First-principles data

Experiment gives Cs2AgBiCl6 (Fm-3m) a = 10.775 Å (powder X-ray diffraction at room temperature). Calculations on Cs2AgBiCl6 double perovskite (space group Fm-3m) with DFT (PBE) yield a density of 4.026 g/cm³, a mean nearest-neighbour distance of 2.961 Å, a unit-cell parameter a of 10.95 Å and an average nearest-neighbor distance at the 6-coordinate Bi site of 2.732 Å.